Calculations on In2Ga3Sb5 (space group R3m) with AM05 yield a V/N of 31.2 Å^3/atom.
With PBE, we obtain for ordered GaTe₀.₅S₀.₅ (space group P4/mmm, no. 123) a ρ_calc of 5.527 g/cm³, an average nearest-neighbor distance of 2.933 angstrom, a lattice parameter a of 3.318 angstrom, a c-axis length of 8.160 angstrom and a ⟨d⟩ from the Ga site to its 13 NNs of 3.185 angstrom.
With PBE, we obtain for hcp magnesium (at p = 3 GPa) a V/N of 21.2 Å^3/atom. In experiments on Mg (P63/mmc) at ambient pressure, the volume is 23.24 Å³/atom (diffraction).
With PBE, we obtain for Cu₂GaZn (space group P4/mmm, no. 123) an enthalpy of formation of -0.06 eV/atom.
With PET-OMAD-S (machine-learned potential), we obtain for an atomically thin sheet of ZrSe₂ (zirconium diselenide) an average in-plane Young's modulus Y_2D of 59.59 N/m.
Calculations on ordered BaZr₀.₅Ti₀.₅O₃ (space group P4/mmm, no. 123) (+1.2% [100] uniaxial strain) with LDA yield an E(ε) − E(0) of 1.560 meV atom⁻¹ and a uniaxial tensile stress (negative in compression) of 3.296 GPa.
With HSE06@PBE, we obtain for elpasolite Cs2NaYF6 (space group Fm-3m) a computed minimum direct band gap of 9.036 eV.
Calculations on L11 NiCu (space group R-3m) with EAM (force field) yield a V/N of 11.3 Å^3/atom.
With rev-vdW-DF2, we obtain for ordered Ge₁.₅Si₀.₅C (space group P3m1, no. 156) an enthalpy of formation of 0.34 eV/atom.
With SevenNet-0+D3(BJ) (machine-learned potential), we obtain for Al₂MgO₆Zr (space group R32, no. 155) a V/N of 9.5 Å^3/atom.
Calculations on PbSi3C2Ge2 (space group Cmm2) with MS2 yield an electronic density of states near the Fermi level (within about 0.2 eV) of 0.245 states/eV per atom.
With PBEsol, we obtain for BaNb₂O₆Pb (space group P4mm, no. 99) (+2% biaxial (001) strain at constant perpendicular cell length) (remark: doubtful) an E(ε) − E(0) of 12.52 meV atom⁻¹.
Calculations on CdPbSeTe (space group P3m1, no. 156) with PET-OMAD-S (machine-learned potential) (remark: without LO-TO splitting) yield a highest Γ-point phonon frequency of 166 cm-1.
Calculations on antiperovskite CInTi₃ with PBEsol yield a Poisson's ratio (Hill) of 0.240, a longitudinal wave velocity of the polycrystalline aggregate of 6.943 km s⁻¹, a speed of sound (shear waves, polycrystal) of 4.060 km s⁻¹ and a Debye temperature from elastic constants of 545.7 K.
Calculations on InB3N2P2 (space group Cm) with revPBE+D3(BJ) yield a computed bandgap of 0.00 eV.
Calculations on MoP (space group P-6m2) with vdW-DF-C09 yield a V/N of 14.3 Å^3/atom. As measured, it has a volume of 14.35 Å³/atom (diffraction).